First-principles data

Sn3GeSi2N8 (space group Imm2), -2.4% biaxial strain in the (010) plane, other dimensions held
functional: PBEsol
hole mass (harmonic mean over directions): 0.804 m_e
energy relative to the unstrained cell: 22.80 meV/atom
mean in-plane stress, positive in tension: -14.15 GPa

La2PbSnO6 (space group R-3)
functional: SevenNet-l3i5 (machine-learned potential)
lowest optical phonon at the zone centre (negative if imaginary): 69.41 cm⁻¹

B2 RuAl (space group Pm-3m)
functional: LDA
remark: without LO-TO splitting
highest zone-center phonon frequency: 327 cm-1

Fe4O5 (space group Cmcm)
functional: PBE
net magnetic moment: 1.56 μB/atom

Ca3BaS (space group Pm-3m)
functional: PBEsol
density of states within about 0.2 eV of the Fermi level: 1.067 states/eV per atom

HfSnSi2O8 (space group Pm), +1% biaxial strain in the (001) plane
functional: PBEsol
volume: 10.1 Å³/atom

Pb2SnTiO6 (space group I4mm)
functional: MACE-MPA-0 (machine-learned potential)
bulk modulus: 76 GPa

Zn2SeS (space group P63mc)
functional: MS2
volume: 21.0 Å³/atom

MgCu2SnTe4 (space group I-4), -1% uniaxial strain along [001]
functional: MACE-MPA-0+D3(BJ) (machine-learned potential)
energy relative to the unstrained cell: 0.193 meV/atom
uniaxial stress, positive in tension: -0.209 GPa

Ga2AlPAs2 (space group P3m1), +1.5% biaxial strain in the (11-20) plane, other dimensions held
functional: GW (G0W0 from PBE)
computed smallest direct gap: 1.282 eV

RhPb (space group P63/mmc), on the lattice of RhSn
functional: PBEsol+SOC
density of states at the Fermi level: 0.334 states/eV per atom
mean Fermi velocity: 7.779 10⁵ m/s

SiGe (space group R-3m), +3% uniaxial strain along [11-20], other dimensions held
functional: PBEsol
lowest optical phonon at the zone centre (negative if imaginary): 80.19 cm⁻¹

SiC (carborundum) (space group P63/mmc)
functional: PBEsol
formation energy: 0.46 eV/atom
lab value: SiC (phase not stated): formation enthalpy -65.3 kJ/mol, or -0.338 eV/atom (298 K, marked uncertain)

Sr2YSbO6 (space group Fm-3m)
functional: HSE06@PBE
computed band gap: 5.52 eV

InAl3N4 (space group P3m1)
functional: GW (G0W0 from PBEsol)
computed band gap: 2.41 eV

alpha-beryllium dibromide
functional: PBEsol+D3(BJ)+SOC
computed band gap: 5.14 eV

ScSbO4 (space group I-4)
functional: r²SCAN
mean electron effective mass: 1.30 m_e

V3NiP4O16 (space group Pm)
functional: r²SCAN
net magnetic moment: 0.04 μB/atom

Ti2SiGe (space group Pmmm)
functional: PBE+SOC
density of states within about 0.2 eV of the Fermi level: 0.608 states/eV per atom

HfSnS2Se2 (space group Pm), +2.4% biaxial strain in the (100) plane
functional: vdW-DF
volume: 28.4 Å³/atom

TiMnGe (space group Ima2)
functional: PBE
volume: 14.3 Å³/atom

rock-salt KCl (space group Fm-3m), at 4 GPa
functional: MACE-MPA-0 (machine-learned potential)
volume: 27.4 Å³/atom
lab value: KCl (Fm-3m) at ambient pressure: volume 31.08 Å³/atom (298 K, diffraction)

WMo2ReS8 (space group Pmm2), +1% uniaxial strain along [100]
functional: r2SCAN+D3(BJ)
longest distance from Re to its first shell of neighbours: 2.401 Å
mean transverse strain: -0.250 %

PbSiP2 (space group P3m1)
functional: PET-OMAD-S+D3(BJ) (machine-learned potential)
formation energy: 0.11 eV/atom